Simulation summary

At the GW (G₀W₀@PBE) level, wurtzite LiCl (shear strain of +1.5% between the [0001] and [11-20] directions) shows a computed band gap of 8.91 eV. As measured, unstrained LiCl (NaCl structure, Fm-3m) has a band gap of 9.4 eV.
At the GGA-PBE level, ScCd3C (Pm-3m) (cell parameters taken from ScAg3C) shows a computed band gap of 0.00 eV.
At the GGA-PBE level, Hf2AuCuSi4 (P-4m2) shows a computed band gap of 0.00 eV.
At the HSE06 hybrid DFT level, AlF3 (Pm-3m) shows a computed band gap of 9.66 eV. Measurements on AlF3 (R-3c) find a band gap of 11.0 eV (approximate value).
According to PBE+D3(BJ), WSeTe (Pm) (under biaxial strain of -1% in the (001) plane) has a computed band gap of 0.00 eV.
At the GGA-PBE level, wurtzite InSb ([1-100] axis strained uniaxially by +1.6%) shows a computed band gap of 0.00 eV. Experimentally, unstrained InSb (F-43m) has a band gap of 0.17 eV (298 K).
At the HSE06@PBE level, SnGeSe2 (Pmn21) shows a computed band gap of 0.84 eV.
At the HSE06@PBE level, delta-GaSe (under biaxial strain of +2.4% in the (0001) plane) shows a computed band gap of 0.95 eV. When GaSe (P63mc) is measured, the band gap is 2.3 eV (film, 3 layers, 77 K, scanning tunnelling spectroscopy).
According to r²SCAN+D4, BiSbS2 (P3m1) (+1.2% biaxial strain in the (0001) plane) has a computed band gap of 0.00 eV.
At the GGA-PBE level, Ta2Nb3N5 (P-6m2) (under biaxial strain of -2.25% in the (0001) plane) shows a computed band gap of 0.00 eV.
At the HSE06@PBE level, MgI2O6 (P3) (under biaxial strain of +0.8% in the (0001) plane) shows a computed band gap of 4.62 eV.
At the HSE06@PBE level, Hf3ZrO8 (P-4m2) (+1.5% uniaxial strain along [100]) shows a computed band gap of 6.30 eV.
According to HSE06@PBE, MgCdZnTe3 (P3m1) (under biaxial strain of +1% in the (0001) plane) has a computed band gap of 1.65 eV.
According to HSE06@PBE, GeHf3O8 (Cmmm) has a computed band gap of 4.13 eV.
According to HSE06 hybrid DFT, Ge2Sb2STe4 (Cm) has a computed band gap of 0.35 eV.
At the GGA-PBEsol level, a sheet of ZrNCl (biaxial strain ε∥ = +1.2%) shows a computed band gap of 1.68 eV.